DFT results

formula, space group, case, theory, remark, result, experiment
Mn3Si4, "I4/mmm, tetragonal", spins ferromagnetic, MS-B86bl, -, DOS near E_F (about ±0.4 eV) 0.456 states/eV per atom; spin polarization near E_F -47.83 %, -
hcp cobalt, -, spins parallel, PBEsol+SOC, -, DOS near E_F (about ±0.4 eV) 1.038 states/eV per atom; largest local spin magnetic moment μ_spin 1.532 μB; highest atom-resolved orbital moment m_L in absolute value 0.066 μB, "Co (P63/mmc): ordered moment 1.71 μB (powder, for Co)"
Cd5V4O12, "C2/c, monoclinic", -, DFT-PBEsol, -, DOS near E_F (about ±0.4 eV) 0.523 states/eV per atom; spin polarization near E_F 91.80 %; largest local spin magnetic moment μ_spin 1.176 μB, -
niobium ditelluride (NbTe2), "P-6m2, hexagonal", -2% uniaxial strain along [1-100], r2SCAN+D3(BJ)-ATM, -, DOS near E_F (about ±0.4 eV) 0.745 states/eV per atom, -
CoHfSi, "Pnma, orthorhombic", +1% biaxial strain in the (010) plane, rMS-RPBEl, -, DOS near E_F (about ±0.4 eV) 0.651 states/eV per atom, -
Ta5Zr3N8, "Amm2, orthorhombic", on the lattice of Ta5Nb3N8, DFT-r2SCAN, -, DOS near E_F (about ±0.4 eV) 0.313 states/eV per atom; Voigt–Reuss–Hill shear modulus 214.0 GPa; Young's modulus (Voigt–Reuss–Hill average) 539.2 GPa; polycrystalline Poisson's ratio ν (Hill average) 0.260; polycrystalline longitudinal elastic wave velocity v_l 7.233 km/s; transverse elastic wave velocity in the polycrystal 4.119 km/s, -
AlV3Mn2S8, "R-3m, rhombohedral", -, DFT-PBEsol, -, DOS near E_F (about ±0.4 eV) 0.555 states/eV per atom; spin polarization near E_F -68.36 %; largest local spin magnetic moment μ_spin 3.707 μB, -
MnIr3, I4/mmm, spins 120° spiral, DFT-HSE06, -, DOS near E_F (about ±0.4 eV) 0.519 states/eV per atom; largest local spin magnetic moment μ_spin 3.931 μB, -
V3HfSiC2, "Cmcm, orthorhombic", -, DFT-HSE06, -, DOS near E_F (about ±0.4 eV) 0.385 states/eV per atom, -
Ni8IrCoNb2, "P-4m2, tetragonal", -0.8% uniaxial strain along [100], optPBE-vdW, -, DOS near E_F (about ±0.4 eV) 1.046 states/eV per atom; spin polarization near E_F -24.69 %; largest local spin magnetic moment μ_spin 1.418 μB, -
Pt4Co2Ni5, "Cm, monoclinic", on the lattice of Ni5Co2Cu4, DFT-r2SCAN, -, DOS near E_F (about ±0.4 eV) 0.897 states/eV per atom; spin polarization near E_F -59.55 %; largest local spin magnetic moment μ_spin 1.985 μB, -
Ni2Co9Fe, "P3m1, trigonal", -, PBEsol+SOC, -, DOS near E_F (about ±0.4 eV) 1.034 states/eV per atom; largest local spin magnetic moment μ_spin 2.256 μB; highest atom-resolved orbital moment m_L in absolute value 0.074 μB, -
MoCu6O8, "Pm-3, cubic", -3.6% uniaxial strain along [110], DFT-r2SCAN, -, DOS near E_F (about ±0.4 eV) 0.727 states/eV per atom; strain energy per atom 1.395 meV per atom; tension-positive uniaxial stress -1.153 GPa, -
CuMnBa4Si6, "Fmm2, orthorhombic", -, DFT-r2SCAN, not the ground state, DOS near E_F (about ±0.4 eV) 0.423 states/eV per atom; spin polarization near E_F -24.37 %; Voigt–Reuss–Hill shear modulus 40.63 GPa; Young's modulus (Voigt–Reuss–Hill average) 97.67 GPa; largest local spin magnetic moment μ_spin 4.047 μB; polycrystalline Poisson's ratio ν (Hill average) 0.202, -
Cr10WMn, "P-1, triclinic", -, DFT-PBEsol, -, DOS near E_F (about ±0.4 eV) 0.932 states/eV per atom; Voigt–Reuss–Hill shear modulus 130.2 GPa; Young's modulus (Voigt–Reuss–Hill average) 339.1 GPa; polycrystalline Poisson's ratio ν (Hill average) 0.302; polycrystalline longitudinal elastic wave velocity v_l 7.091 km/s; transverse elastic wave velocity in the polycrystal 3.778 km/s, -
Pt2VS2Se4, "P-3m1, trigonal", spins alternating (0001) planes, TM, -, DOS near E_F (about ±0.4 eV) 0.448 states/eV per atom; largest local spin magnetic moment μ_spin 1.481 μB, -